DFT results

| Crystal | Space group | System | Functional | Remark | Result | observed |
|---|---|---|---|---|---|---|
| MoWRe2O12 | P4mm, No. 99 | - | PBEsol | - | density 6.538 g/cm³; lattice constant a 5.313 Å; lattice constant c 7.596 Å; mean distance from W to its 5 nearest neighbours 1.884 Å; mean distance from Re to its 5 nearest neighbours 1.850 Å | - |
| Li4NCl | R-3m, No. 166 | - | PET-MAD-S 1.6 (machine-learned potential) | - | volume 12.6 Å³ per atom | - |
| Co2LiO4 | P2/m, No. 10 | neutral O vacancy (VO) (5-fold site), 28-atom supercell, referenced to the pure elements | PBE | - | formation energy 2.62 eV | - |
| ditungsten boride (W2B) | I4/mcm, No. 140 | neutral H interstitial (H_i), B-rich limit, 24-atom supercell | r²SCAN | - | formation energy 0.86 eV | - |
| MoTiS2Se2 | P3m1, No. 156 | Se-site As (AsSe) (next to 3 Ti), substituted fraction x = 1/8 | rev-vdW-DF2 | - | density of states within about 0.4 eV of the Fermi level 0.372 states/eV per atom | - |
| D03 trimanganese silicide | - | (110)-oriented surface, 5.9 Å thick film | PBEsol | doubtful | magnetic moment 0.50 μB per atom | - |
| Hf3GeO8 | P-43m, No. 215 | - | PBE | - | lattice constant a 5.060 Å | - |
| Ga5NP3As | Imm2, No. 44 | (100)-oriented surface, 5.6 Å thick film | optB88-vdW | doubtful: it includes the strain energy of another functional's geometry | surface energy 0.93 J/m² | - |
| Hf4CN2 | I-4m2, No. 119 | - | r²SCAN+D3(BJ)-ATM | - | density of states within about 0.4 eV of the Fermi level 0.470 states/eV per atom | - |
| Zn5S3Te2 | C2, No. 5 | (100)-oriented surface, 4.5 Å thick film | PBEsol | - | electron affinity 3.76 eV | - |
| zinc-blende gallium phosphide | - | (110)-oriented surface, 11.7 Å thick film | PBE0@PBE | - | calculated smallest direct gap 3.162 eV | bulk GaP (F-43m): smallest direct gap 2.78 eV (E0 end point of the alloy series) |
| Sc3GaIn2N6 | Pm | - | LDA | doubtful: it includes the strain energy of another functional's geometry | energy of mixing from Sc2InN3 and Ga2InN3 in the P21/m structure 7.220 meV/atom | - |